{"compound": "vacancy-ordered double perovskite cesium hexabromotellurate", "space_group": "Fm-3m", "method": "DFT-PBEsol", "Hill-averaged shear modulus GH [GPa]": 6.48, "VRH Young's modulus [GPa]": 16.40, "single-crystal elastic constant C11 [GPa]": 18.14, "single-crystal elastic constant C12 [GPa]": 8.37, "single-crystal elastic constant C44 [GPa]": 7.83}
{"compound": "Zn3Sb6SeS2", "space_group": "Cm", "method": "rVV10", "remark": "doubtful: it relaxed to a cell whose proportions differ from the given one's by over 8%", "mean atomic volume [A^3/atom]": 29}
{"compound": "Cu3VS3Se", "space_group": "R3m", "system": "+0.75% axial strain in the [11-20] direction", "method": "DFT-r2SCAN", "remark": "without LO-TO splitting", "highest Γ-point phonon frequency [cm^-1]": 446}
{"compound": "BaCaBeSb2", "space_group": "Cmc2_1", "system": "-1.6% equibiaxial strain in (100)", "method": "DFT-r2SCAN", "computed band gap [eV]": 0.4}
{"compound": "In4NP2As", "space_group": "R3m", "system": "at 2 GPa", "method": "DFT (LDA)", "computed band gap [eV]": 0.0}
{"compound": "PdSnS3", "space_group": "C2/m", "method": "rVV10", "mean atomic volume [A^3/atom]": 24}
{"compound": "Ba2BiSbO5", "space_group": "P2_1", "method": "DFT-PBEsol", "bulk modulus B0 [GPa]": 55}
{"compound": "MgCd3SeS3", "space_group": "R3m", "method": "DFT (LDA)", "average electronic part of the relative permittivity": 6.048, "isotropically averaged refractive index n(λ → ∞)": 2.459}
{"compound": "NbPd2", "space_group": "Immm", "system": "-3% equibiaxial strain in (100)", "method": "DFT-r2SCAN", "cell length a [Å]": 2.942, "cell parameter along the b axis [Å]": 3.811, "lattice constant c [Å]": 8.162, "mass density [g cm⁻³]": 11.10, "average nearest-neighbor distance [Å]": 2.720, "smallest first-neighbour distance of niobium [Å]": 2.721}
{"compound": "TaTi2N3", "space_group": "P63mc", "method": "MACE-MPA-0 (machine-learned potential)", "lowest optical phonon frequency at Γ (imaginary shown as negative) [cm^-1]": 47.71}
{"compound": "ScSe (scandium monoselenide)", "space_group": "P-6m2", "method": "rSCAN", "DOS within ~0.2 eV of EF [states/eV per atom]": 1.381, "average electron speed at the Fermi level [10⁵ m/s]": 2.287, "relative energy E_rel (reference: P63/mmc structure) [meV atom⁻¹]": 120.9}
{"compound": "LiBeBi", "space_group": "P6_3mc", "method": "DFT-PBEsol", "single-crystal elastic constant C13 [GPa]": 17.94, "single-crystal elastic constant C33 [GPa]": 108.2, "single-crystal elastic constant C44 [GPa]": 36.16, "Hill-averaged Poisson ratio": 0.191, "longitudinal wave velocity of the polycrystalline aggregate [km s⁻¹]": 3.888, "S-wave velocity of the polycrystalline material [km s⁻¹]": 2.402}
{"compound": "HfZnNiAl", "space_group": "P6_3mc", "method": "AM05", "formation energy from the elements [eV atom⁻¹]": -0.5}
{"compound": "Se4O9", "space_group": "R-3", "method": "r2SCAN+D3(BJ)", "lowest optical phonon frequency at Γ (imaginary shown as negative) [cm^-1]": 74.57}
{"compound": "YPd", "space_group": "Cmcm", "method": "DFT-PBEsol", "DOS within ~0.2 eV of EF [states/eV per atom]": 0.658}
{"compound": "CaPd5Si", "space_group": "P4/mmm", "method": "SCAN", "DOS within ~0.2 eV of EF [states/eV per atom]": 0.284}
{"compound": "Li5PS", "space_group": "P4/mmm", "system": "uniaxial strain ∥ [001]: +1.6%, transverse dimensions constant", "method": "DFT-r2SCAN", "strain energy per atom [meV atom⁻¹]": 0.825, "axial stress under uniaxial loading (tensile positive) [GPa]": 1.160}
{"compound": "ScZrIr2", "space_group": "P4/mmm", "method": "DFT-PBEsol", "lowest optical phonon frequency at Γ (imaginary shown as negative) [cm^-1]": 84.68}
{"compound": "GaInBi2", "space_group": "R3m", "method": "DFT-r2SCAN", "DOS within ~0.2 eV of EF [states/eV per atom]": 0.087}
{"compound": "SrSi (strontium monosilicide)", "space_group": "Pnma", "method": "r2SCAN+rVV10", "formation energy from the elements [eV atom⁻¹]": -0.6, "experimental value": "SrSi (Cmcm): formation enthalpy = -103.4 kJ/mol (powder, 298 K, Knudsen effusion mass spectrometry and weight loss)"}
{"compound": "K5AuO2Se", "space_group": "P4/mmm", "system": "using the K5AuO2Te cell parameters", "method": "DFT-HSE06", "average nearest-neighbor distance [Å]": 2.565, "average Se-site bond length (12 nearest neighbors) [Å]": 3.644}
{"compound": "Ba2Au4ZnGaIn2", "space_group": "C222", "system": "+1% equibiaxial strain in (001)", "method": "DFT-PBEsol", "mean atomic volume [A^3/atom]": 24}
{"compound": "Tl2PbI4", "space_group": "C2/m", "method": "DFT-PBEsol", "S-wave velocity of the polycrystalline material [km s⁻¹]": 1.021, "θD from the mean sound velocity [K]": 98.24}
{"compound": "Mg3NSb", "space_group": "Pm-3m", "method": "DFT (LDA)", "mean atomic volume [A^3/atom]": 16}